Computed values

DFT (PBEsol) gives orthorhombic scandium orthotantalate (ScTaO$_4$) (Pnc2, no. 30) a mean atomic volume of 11.5 Å^3/atom.
DFT (PBE) predicts that orthorhombic CoPd$_2$Si$_6$ (cobalt palladium silicide) (Immm, no. 71) has a mean atomic volume of 15.1 Å^3/atom.
r2SCAN meta-GGA gives triclinic In$_2$YAlN$_4$ (indium yttrium aluminum nitride) (P1, no. 1) a mean atomic volume of 14.7 Å^3/atom.
PET-OMAD-S (machine-learned potential) gives tetragonal intermetallic RhAuPb$_4$ (I422, no. 97) (uniaxial strain ε = -0.8% along [110]) a mean atomic volume of 23.3 Å^3/atom.
MACE-MPA-0 (machine-learned potential) predicts that hexagonal CuFeP (copper iron phosphide) (P$\bar{6}$2m, no. 189) (under 6 GPa) has a mean atomic volume of 11.2 Å^3/atom.
DFT (PBE) gives monoclinic ordered Si$_{0.5}$Ge$_{0.5}$ (P2$_1$/m, no. 11) (biaxially strained by -1% in the (001) plane) a mean atomic volume of 21.7 Å^3/atom.
DFT (PBEsol) predicts that anti-Ruddlesden–Popper Bi$_2$Ca$_4$O has a mean atomic volume of 25.8 Å^3/atom.
DFT (PBE) predicts that rhombohedral AsBrNaY (R3m, no. 160) (biaxially strained by -1% in the (0001) plane) has a mean atomic volume of 27.7 Å^3/atom.
PET-OMat-S (machine-learned potential) predicts that orthorhombic intermetallic Fe$_2$Ru$_3$Ni$_3$ (Pmmm, no. 47) has a mean atomic volume of 12.2 Å^3/atom.
DFT (PBEsol) predicts that cubic potassium tin triiodide has a mean atomic volume of 45.7 Å^3/atom.
optB88-vdW gives AgB (P63/mmc) a mean atomic volume of 13.1 Å^3/atom.
PBE+D3(BJ) gives rhombohedral BiSbSe$_2$Te (R3m, no. 160) a mean atomic volume of 28.9 Å^3/atom.
PET-MAD-S 1.6 (machine-learned potential) gives trigonal AsGa$_2$N (P3m1, no. 156) a mean atomic volume of 16.6 Å^3/atom.
DFT (PBEsol) predicts that tetragonal Sr$_2$TiNbO$_6$ (strontium titanium niobium oxide) (P4/mmm, no. 123) (biaxially strained by -1.6% in the (110) plane) has a mean atomic volume of 12.1 Å^3/atom.
MACE-MPA-0 (machine-learned potential) predicts that tetragonal Pb$_6$SnSe$_7$ (lead tin selenide) (I4/mmm, no. 139) (uniaxial strain ε = +1% along [001]) has a mean atomic volume of 30.1 Å^3/atom.
As measured, CsAgCl2 (Cmcm) has a volume of 29.84 Å³/atom (diffraction). r2SCAN meta-GGA gives trigonal CsAgCl$_2$ (cesium silver chloride) (P$\bar{3}$m1, no. 164) a mean atomic volume of 29.6 Å^3/atom.
SevenNet-0 (machine-learned potential) predicts that BaSrRu2O6 (Imm2) has a mean atomic volume of 13.0 Å^3/atom.
r2SCAN meta-GGA gives hexagonal Co$_6$Ge$_3$Si$_3$Zr (P$\bar{6}$m2, no. 187) (under 1.5 GPa) a mean atomic volume of 12.3 Å^3/atom.
Experiment gives unstrained CaSO4 (Cmcm) a volume of 12.73 Å³/atom (diffraction). RPBE predicts that cubic anhydrous calcium sulfate (CaSO$_4$) (F$\bar{4}$3m, no. 216) (uniaxial strain ε = +2% along [111]) has a mean atomic volume of 26.7 Å^3/atom.
vdW-DF-C09 predicts that monoclinic PdNiTe$_4$ (palladium nickel telluride) (P2/m, no. 10) (biaxially strained by +3% in the (001) plane) has a mean atomic volume of 24.3 Å^3/atom.
DFT (PBEsol) gives hexagonal intermetallic AuNiIn (P6$_3$/mmc, no. 194) a mean atomic volume of 15.7 Å^3/atom.
r2SCAN meta-GGA gives NbWO4 (Cmmm) a mean atomic volume of 11.4 Å^3/atom.
SevenNet-l3i5+D3(BJ) (machine-learned potential) gives trigonal Al$_3$AsP$_2$ (P3m1, no. 156) a mean atomic volume of 21.0 Å^3/atom.
DFT (PBEsol) predicts that Nb2C (Fd-3m) has a mean atomic volume of 13.8 Å^3/atom.
r2SCAN meta-GGA predicts that orthorhombic CSn$_2$Te$_6$ (C222, no. 21) (under 2 GPa) has a mean atomic volume of 40.2 Å^3/atom.
r2SCAN meta-GGA predicts that cubic Sn$_7$C (tin carbide) (P$\bar{4}$3m, no. 215) (biaxially strained by -4.5% in the (001) plane) has a mean atomic volume of 28.6 Å^3/atom.
DFT (PBEsol) gives rhombohedral B$_3$N$_5$Sb$_2$ (R3m, no. 160) a mean atomic volume of 9.4 Å^3/atom.
r2SCAN meta-GGA gives tetragonal intermetallic TiTaRu$_2$ (P4/mmm, no. 123) (under 2 GPa) a mean atomic volume of 15.0 Å^3/atom.
Measurements on YS (Fm-3m) find a volume of 20.65 Å³/atom (diffraction). DFT-LDA predicts that rock-salt yttrium monosulphide (Fm$\bar{3}$m, no. 225) has a mean atomic volume of 19.8 Å^3/atom.
PET-OMAD-S (machine-learned potential) gives In3Sn (Cmmm) (+1.5% biaxial strain in the (010) plane) (remark: doubtful: it relaxed to a cell whose proportions differ from the given one's by over 8%) a mean atomic volume of 25.8 Å^3/atom.
PBE+D3(BJ) gives HfMoS3Te (P3m1) a mean atomic volume of 20.4 Å^3/atom.
PET-OMat-S (machine-learned potential) gives orthorhombic Cs$_2$CoSe$_2$ (cesium cobalt selenide) (Ibam, no. 72) (biaxially strained by +1.6% in the (100) plane) (remark: not the ground state) a mean atomic volume of 36.5 Å^3/atom.